DFT results

| Crystal | Symmetry | Case | experiment | Method | Remark | Result |
|---|---|---|---|---|---|---|
| Cd₂ZnSe₃ (cadmium zinc selenide) | Imm2 | (010) facet, 6.3 Å thin film | - | HSE12 | - | VBM depth below vacuum 6.17 eV |
| ZrPd9Sb2 | P4/mmm | neutral O interstitial, 24-atom cell, from the pure elements | - | HSE06 | doubtful: it includes the strain energy of another functional's geometry | ΔE_f -0.71 eV |
| Hf₂ZrSe₆ (hafnium zirconium selenide) | C2/m | two-dimensional (2D) nanosheet, 1-layer-thick film | - | HSE06@PBE | - | theoretical E_g (direct) 1.564 eV |
| YSc₇N₈ (yttrium scandium nitride) | Pmmm | Al incorporated on the Sc sublattice (site 3 of 4), substituted fraction x = 1/14 | - | vdW-DF3-opt2 | doubtful: it includes the strain energy of another functional's geometry | substitution energy E_sub 2.57 eV |
| Ge₅Sb₃ | Pm-3m | - | - | AM05 | - | ΔE_f 0.16 eV per atom |
| Ca-Sc-Pt-Al compound CaScPt₂Al | I-4m2 | (100) facet, 12.5 Å thin film | - | HSEsol | - | electronic DOS in a window of about ±0.2 eV centered on the Fermi energy 0.443 states/eV per atom |
| SrPd2Sb | Pnma | (100) surface, 11.6 Å film | - | PBEsol | - | surface formation energy 1.06 J/m2 |
| alpha-BiSeO₃Cl | - | neutral interstitial O, 24-atom simulation cell | - | r²SCAN | - | theoretical maximum gap around the Fermi energy 3.275 eV; theoretical HOMO-LUMO energy gap ΔE_HL 3.275 eV |
| Rb2PtBr2I4 | I4/mmm | - | - | WC | - | theoretical maximum gap around the Fermi energy 0.330 eV; theoretical HOMO-LUMO energy gap ΔE_HL 0.330 eV |
| Ag₂SrBaTe₂F₂ | P4mm | Y incorporated on the Sr sublattice, substituted fraction x = 1/4 | - | optB88-vdW | - | substitution energy E_sub 1.68 eV |
| Sn₂Ge₃ (tin germanide) | Cm | Si incorporated on the Sn sublattice (next to 3 Ge and 1 Sn), substituted fraction x = 1/12 | - | HISS | - | electronic DOS in a window of about ±0.4 eV centered on the Fermi energy 0.019 states/eV per atom |
| cubic La₂O₃ | - | - | La2O3 (P-3m1): formation enthalpy = -1793 kJ/mol (298 K, combustion calorimetry) | LDA | doubtful: it includes the strain energy of another functional's geometry | ΔE_f -3.78 eV per atom |
| Sr₂PtI (strontium platinum iodide) | P2₁/m | neutral I vacancy, 32 atoms per supercell, pure elements as reference | - | r2SCAN+D3(BJ) | doubtful: it includes the strain energy of another functional's geometry | ΔE_f 3.95 eV |
| NaHSe | Ama2 | neutral Se vacancy, 24 atoms per supercell, pure elements as reference | - | HSE06 | doubtful: it includes the strain energy of another functional's geometry | ΔE_f 2.27 eV |
| Y₃RhGa₃Si₂ (yttrium rhodium gallium silicide) | P31m | neutral interstitial Y, 27 atoms per supercell, pure elements as reference | - | HSE06 | doubtful: it includes the strain energy of another functional's geometry | ΔE_f 6.00 eV |
| A15 AuNb₃ | - | La incorporated on the Nb sublattice, 8.33% La doping | - | r²SCAN | - | a-axis length 5.299 Å; average nearest-neighbor distance at the 14-coordinate dopant site 3.163 Å; change in average atomic volume 4.852 % |
| Sc-Au-In compound ScAuIn | P-62m | - | - | HSE06 | - | theoretical bandgap energy 0.00 eV |
| V-Au compound V₈Au | I4/mmm | - | - | PBEsol | - | frequency of the lowest Γ-point optical mode (negative values denote imaginary frequencies) 117.4 cm-1 |
| Ba₃SbO₆ | R-3 | neutral O vacancy, 30-atom simulation cell | - | HSE06 | - | electronic DOS in a window of about ±0.4 eV centered on the Fermi energy 0.463 states/eV per atom |
| YLuCl6 | Fm-3m | - | - | PET-MAD-S 1.6 (machine-learned potential) | - | Poisson's ratio (Voigt–Reuss–Hill average) 0.303; speed of sound (longitudinal, polycrystalline) 4.689 km s⁻¹; S-wave velocity of the polycrystalline material 2.495 km s⁻¹; Debye temperature from elastic constants 252.1 K |
| IrLaGe₂Si | I4mm | (100) facet, 4.4 Å thin film | - | SevenNet-0 (machine-learned potential) | - | surface formation energy 0.84 J/m2 |
| CsNbCl₆ (cesium niobium chloride) | R-3m | Ti incorporated on the Nb sublattice, substituted fraction x = 1/4 | - | mBEEF | - | substitution energy E_sub 0.82 eV |
| BaSeS | Cmcm | - | - | r2SCANh | - | theoretical maximum gap around the Fermi energy 1.964 eV; theoretical HOMO-LUMO energy gap ΔE_HL 1.964 eV |
| Co-Ga-Sn compound Co₂Ga₂Sn | P-3m1 | neutral Co vacancy, 30-atom simulation cell | - | PBEsol | - | electronic DOS in a window of about ±0.4 eV centered on the Fermi energy 0.679 states/eV per atom |
| MgCdZn₂Se₄ (magnesium cadmium zinc selenide) | Pmm2 | In incorporated on the Mg sublattice, substituted fraction x = 1/4 | - | r²SCAN | - | a-axis length 4.135 Å; b lattice parameter 4.151 Å; unit cell dimension c 11.89 Å; average nearest-neighbor distance at the 4-coordinate dopant site 2.716 Å; change in average atomic volume 1.841 % |
| Y2FeCo3 | P63/mmc | - | - | HSE06 | - | theoretical bandgap energy 0.00 eV |
| Pt3Se4Te2 | Cm | sheet, 2 layers | - | r2SCAN+D3(BJ)-ATM | doubtful | electron affinity 4.14 eV |
| Ta₂WSnS₈ (tantalum tungsten tin sulfide) | P1 | P incorporated on the S sublattice (site 4 of 8), substituted fraction x = 1/16 | - | r2SCAN+rVV10 | doubtful: it includes the strain energy of another functional's geometry | substitution energy E_sub 1.23 eV |
| Pt₆Ni₅Si (platinum nickel silicide) | Cmmm | - | - | LDA | - | net magnetization 0.30 μB per atom |
| HfWO₄ (hafnium tungsten oxide) | - | (100)-cut slab, t_film ≈ 10 Å, surface ∥ parent {110}_tet, Se replacing the outermost O | - | r²SCAN | - | theoretical bandgap energy 0.00 eV |
| BaCu₃O₄ (barium copper oxide) | Cmmm | - | - | AM05 | - | theoretical HOMO-LUMO energy gap ΔE_HL 0.000 eV |
| HfRhCuZn | F-43m | (110) surface, 6.6 Å film | - | r2SCAN+SOC | - | theoretical bandgap energy 0.00 eV |